{"compound": "KSbSe2", "space_group": "P-1", "system": "on the r2SCAN+rVV10 structure", "method": "CAM-B3LYP", "calculated band gap [eV]": 4.58}
{"compound": "ilmenite NaBiO3", "space_group": "R-3", "system": "on the r2SCAN structure", "method": "hybrid DFT (HSE06)", "calculated band gap [eV]": 2.65, "measured": "band gap 2.6 eV"}
{"compound": "monoclinic Li2ZrO3", "space_group": "C2/c", "method": "PBE+D3", "ΔEf [eV per atom]": -2.83, "measured": "formation enthalpy -1760.2 kJ/mol (298.15 K)"}
{"compound": "trigonal CoBr2 (cobalt(II) bromide)", "space_group": "No. 164", "method": "DFT (r2SCAN)", "cohesive energy (Ec) [eV per atom]": 3.10, "measured": "cohesive energy 3.1 eV per atom"}
{"compound": "rock-salt calcium telluride", "space_group": "No. 225", "system": "on the r2SCAN+rVV10 structure", "method": "HLE17", "calculated band gap [eV]": 2.22, "measured": "optical gap 4.1 eV"}
{"compound": "monoclinic Li2 Mo1 O6 Te1", "space_group": "No. 14", "method": "hybrid DFT (HSE06)", "ΔEf [eV per atom]": -1.80}
{"compound": "cubic Cd1 Cu3 O12 Ti4", "space_group": "No. 204", "method": "BLYP", "remark": "in its own antiferromagnetic order", "net magnetic moment μ [μB/atom]": 0.00}
{"compound": "orthorhombic B4 Mn3", "space_group": "No. 71", "method": "DFT (PBEsol)", "ΔEf [eV per atom]": -0.42, "measured": "formation enthalpy -236.4 kJ/mol, or -0.35 eV/atom (orthorhombic, 298 K)"}